Computed values

r2SCANh gives BeGa2S4 (Pnma) a calculated minimum direct energy gap of 3.07 eV and a theoretical density of 3.42 g/cm^3.

HSE gives the lutetium copper magnesium sulfide LuCuMgS3 (#63) a calculated minimum direct energy gap of 2.37 eV.

r2SCAN0 predicts that CrVO4-type indium phosphate has a calculated minimum direct energy gap of 6.18 eV and a theoretical density of 4.86 g/cm^3. In experiments on it, the density is 4.9 g/cm³.

HSE predicts that the rubidium erbium oxide RbErO2 (#166) (remark: 4f levels left out) has a calculated minimum direct energy gap of 5.32 eV.

r²SCAN gives the copper iron vanadium sulfide CuFeVS4 (#112) a calculated minimum direct energy gap of 0.33 eV.

HSE gives the yttrium silver telluride YAgTe2 (#156) a calculated minimum direct energy gap of 2.41 eV.

HSE gives BaAl2O4 (P6322) a calculated minimum direct energy gap of 5.77 eV. In the lab, BaAl2O4 (P63) shows a band gap of 5.8 eV (approximate).

HSE gives K2PtF6 (potassium hexafluoroplatinate(IV)) (#164) a calculated minimum direct energy gap of 4.98 eV, a theoretical density of 4.62 g/cm^3 and a decomposition energy ΔE_d (compound minus competing phases) of -209 meV atom⁻¹.

HSE predicts that ordered ZrSe2.25S0.75 (#6) has a calculated minimum direct energy gap of 1.36 eV.

HSE gives the silver barium indium oxide AgBa2InO4 (#123) a calculated minimum direct energy gap of 3.20 eV.

PBE0 gives the barium strontium tungsten oxide BaSr2WO6 (#146) a calculated minimum direct energy gap of 5.40 eV, a theoretical density of 6.40 g/cm^3 and a decomposition energy ΔE_d (compound minus competing phases) of 15 meV atom⁻¹.

HSE gives Rb2AgTaS4 (Fddd) a calculated minimum direct energy gap of 3.51 eV.

r2SCAN0 predicts that Li2GeO3 (lithium metagermanate) (#36) has a calculated minimum direct energy gap of 7.07 eV, a theoretical density of 3.59 g/cm^3 and a decomposition energy ΔE_d (compound minus competing phases) of 8 meV atom⁻¹. Experiment gives it an optical gap of 6.0 eV and a density of 3.53 g/cm³ (orthorhombic).

HSE predicts that BrF3Li4 (#190) has a calculated minimum direct energy gap of 6.66 eV.

GGA-PBE gives La4O5Se (#12) a calculated minimum direct energy gap of 3.20 eV.

r2SCAN+U predicts that F2MnO5P2 (#5) has a calculated minimum direct energy gap of 5.13 eV.

r2SCAN+U gives the cesium iron titanium oxide CsFeTiO4 (#46) a calculated minimum direct energy gap of 3.53 eV.

HSE gives the radium praseodymium oxide Ra3Pr4O9 (#146) (remark: 4f levels left out) a calculated minimum direct energy gap of 4.29 eV.

r2SCAN+rVV10 predicts that Cl6GePb2 (#157) has a calculated minimum direct energy gap of 2.73 eV.

GGA-PBE predicts that the cesium thallium fluoride CsTl4F5 (#82) has a calculated minimum direct energy gap of 3.40 eV.

HSE predicts that the lead thorium iodide PbThI6 (#163) has a calculated minimum direct energy gap of 3.21 eV.

HSE predicts that La4O4Te3 (#38) has a calculated minimum direct energy gap of 1.38 eV, a theoretical density of 6.48 g/cm^3 and a decomposition energy ΔE_d (compound minus competing phases) of 51 meV atom⁻¹.

r2SCAN0 predicts that the potassium zinc beryllium fluoride KZnBe3F9 (#188) has a calculated minimum direct energy gap of 10.06 eV, a theoretical density of 2.83 g/cm^3 and a decomposition energy ΔE_d (compound minus competing phases) of -15 meV atom⁻¹.

r²SCAN predicts that AlCa2O6Sb (#148) has a calculated minimum direct energy gap of 4.23 eV.

HSE predicts that the thallium mercury oxide Tl2HgO2 (#12) has a calculated minimum direct energy gap of 1.98 eV.

HSE gives beta1-F6K2Th a calculated minimum direct energy gap of 9.05 eV.

HSEsol predicts that HgGa2S4 (mercury thiogallate) (#82) has a calculated minimum direct energy gap of 2.66 eV, a theoretical density of 5.02 g/cm^3 and a decomposition energy ΔE_d (compound minus competing phases) of -43 meV atom⁻¹. As measured, it has a smallest direct gap of 2.84 eV (thiogallate, 300 K, optical) and a density of 5 g/cm³ (defect chalcopyrite).

HSE gives Na2Mg(SeO4)2·2H2O (#2) a calculated minimum direct energy gap of 6.01 eV.

HSE predicts that MgSnO2(OH)2 (P1) has a calculated minimum direct energy gap of 4.91 eV.

r2SCAN0 gives Ba2SrCl6 (Immm) a calculated minimum direct energy gap of 7.78 eV, a theoretical density of 3.39 g/cm^3 and a decomposition energy ΔE_d (compound minus competing phases) of 6 meV atom⁻¹.

r2SCAN+U predicts that the lanthanum chromium fluoride LaCrF6 (#166) has a calculated minimum direct energy gap of 4.02 eV.

HSE gives the lithium niobium nitride LiNbN2 (#166) a calculated minimum direct energy gap of 2.28 eV.